When TlH3 in Pm-3m is calculated with DFT (LDA), the atomic volume is 15 A^3/atom.
As measured, CaSe (Fm-3m) at ambient pressure has a highest zone-centre phonon of 168 cm⁻¹ (single crystal, infrared reflection). We ran PET-OMAD-S (machine-learned potential) on rock-salt CaSe in #225 (P = 4 GPa) (remark: without LO-TO splitting) and found that its highest Γ-point phonon frequency is 208 cm^-1.
We ran DFT (r2SCAN) on Pd in Fm-3m (+0.75% biaxial strain in the (001) plane) and found that its basal-plane ρλ is 4.437 10⁻¹⁶ Ω m², its ρλ product along [001] is 4.506 10⁻¹⁶ Ω m², its strain energy per atom is 0.458 meV per atom and its mean biaxial stress (tension positive) is 0.599 GPa.
When SrMoSe4 in I41/a is calculated with DFT (r2SCAN), the directionally averaged hole effective mass (harmonic mean) is 1.046 m_e.
When TaNb2C3 in P-3m1 is calculated with DFT (LDA), the density of states within about 0.2 eV of the Fermi energy is 0.319 states/eV per atom.
Experiment gives NaI (Fm-3m) at ambient pressure a volume of 33.90 Å³/atom (diffraction). When NaI (sodium iodide) in #225 (P = 1 GPa) is calculated with DFT (PBE), the atomic volume is 33 A^3/atom.
We ran DFT (r2SCAN) on TiWGe2 (titanium tungsten germanide) in #99 (remark: doubtful) and found that its ρλ product along [001] is 28.42 10⁻¹⁶ Ω m².
We ran RPBE on Ti3Sb in Pm-3n and found that its heat of formation is -0.3 eV atom⁻¹.